Computed values

r2SCAN meta-GGA run on rock-salt CsH [Fm3̄m] finished: C33 = 24.8 GPa, C44 = 4.6 GPa, C66 = 4.6 GPa
revTPSS run on bcc Ba finished: C33 = 11.9 GPa, C44 = 10.6 GPa, C66 = 10.6 GPa [lab value: C44 = 9.5 GPa (single crystal)]
r2SCANh run on rutile SnO₂ finished: C33 = 460 GPa, C44 = 104 GPa, C66 = 212 GPa [lab value: C33 = 449.6 GPa (single crystal), C44 = 103.1 GPa (single crystal, 300 K), C66 = 207.4 GPa (single crystal)]
r2SCAN+D4 run on zinc-blende CdSe finished: C33 = 64.2 GPa, C44 = 22.3 GPa, C66 = 22.3 GPa
rVV10 run on chalcopyrite ZnSnP₂ [I4̄2d] finished: C33 = 99.1 GPa, C44 = 49.5 GPa, C66 = 49.5 GPa
DFT-LDA run on rock-salt EuS finished: C33 = 186 GPa, C44 = 31.8 GPa, C66 = 31.8 GPa [lab value: C44 = 27 GPa (ultrasonic velocity)]
B3LYP run on tetragonal BaMn₂P₂ [I4/mmm] finished: C33 = 84.9 GPa, C44 = 14.4 GPa, C66 = 31.1 GPa
vdW-DF-cx run on CdSb-type ZnSb finished: C33 = 96.1 GPa, C44 = 18.8 GPa, C66 = 33.1 GPa
PBE+D3 run on Nb finished: C33 = 265 GPa, C44 = 17.9 GPa, C66 = 17.9 GPa [lab value: C44 = 28.73 GPa (bcc, single crystal, 300 K)]
r2SCAN+D3 run on filled skutterudite LaRu₄P₁₂ finished: C33 = 326 GPa, C44 = 115 GPa, C66 = 115 GPa
vdW-DF2 run on hexagonal Ti₃SiC₂ [P6₃/mmc] finished: C33 = 304 GPa, C44 = 122 GPa, C66 = 118 GPa
MS2 run on scheelite-type ZrGeO₄ finished: C33 = 317 GPa, C44 = 74.4 GPa, C66 = 96.8 GPa
r2SCAN+rVV10 run on BaZnF4 [Cmc21] finished: C33 = 89.4 GPa, C44 = 20.3 GPa, C66 = 30.7 GPa
r2SCAN+rVV10 run on BaV6O11 [P63/mmc] finished: C33 = 302 GPa, C44 = 98.9 GPa, C66 = 91.1 GPa
MS2 run on perovskite NaMgF₃ [Pnma] finished: C33 = 129 GPa, C44 = 42.1 GPa, C66 = 46.7 GPa
r2SCAN+D3 run on LiF finished: C33 = 152 GPa, C44 = 69.4 GPa, C66 = 69.4 GPa [lab value: C44 = 63.5 GPa (cubic, single crystal, 298 K)]
AM05 run on monoclinic KPb₂Cl₅ [P2₁/c] (remark: it relaxed far from the starting structure) finished: C33 = 35.2 GPa, C44 = 10.8 GPa, C66 = 11.4 GPa
revPBE run on rutile GeO₂ finished: C33 = 487 GPa, C44 = 124 GPa, C66 = 212 GPa [lab value: C33 = 599.4 GPa (single crystal, ultrasonics), C44 = 161.5 GPa (single crystal, ultrasonics), C66 = 258.4 GPa (rutile structure, 298 K)]
MS2 run on rock-salt HfC [Fm-3m] finished: C33 = 557 GPa, C44 = 180 GPa, C66 = 180 GPa [lab value: C44 = 180 GPa (B1 NaCl, 298 K)]
BEEF-vdW run on hauerite (MnS₂) finished: C33 = 99.5 GPa, C44 = 33.3 GPa, C66 = 33.3 GPa
MS2 run on orthorhombic Ni₃V₂O₈ [Cmce] finished: C33 = 232 GPa, C44 = 62.9 GPa, C66 = 68.0 GPa
rev-vdW-DF2 run on tetragonal CuAs₂O₄ [P4₂/mbc] finished: C33 = 139 GPa, C44 = 8.1 GPa, C66 = 22.5 GPa
vdW-DF-cx run on 1T-TiSe₂ [P3̄m1] finished: C33 = 49.0 GPa, C44 = 19.8 GPa, C66 = 45.4 GPa [lab value: C33 = 39 GPa, C44 = 14.3 GPa, C66 = 39 GPa (trigonal, single crystal, inelastic neutron scattering)]
r2SCAN meta-GGA run on CeRhAs [Pnma] finished: C33 = 219 GPa, C44 = 32.8 GPa, C66 = 38.5 GPa